compound	space group	case	theory	average volume per atom [Å3/atom]	observed
V-Rh compound V$_{4}$Rh	#87	-	DFT (r2SCAN)	13	-
magnesium cadmium tin antimonide (MgCdSn$_{2}$Sb$_{4}$)	#82	-	PET-OMat-S (machine-learned potential)	36	-
Hf2SnPtSe8	P2/m	+2.4% uniaxial strain along [100]	rVV10	26	-
Ba$_{2}$O$_{2}$Te	#12	-	r²SCAN+D3(BJ)-ATM	26	-
zirconium titanium oxide (Zr$_{3}$TiO)	#221	-	PET-OMat-S (machine-learned potential)	18	-
SiO$_{2}$	#62	-	MS-B86bl	9	SiO2 (P3221): volume 12.56 Å³/atom (diffraction)
SnNBr	#129	-	rVV10+U	21	-
lithium iridium telluride (LiIrTe$_{2}$)	#164	-	DFT (r2SCAN)	22	-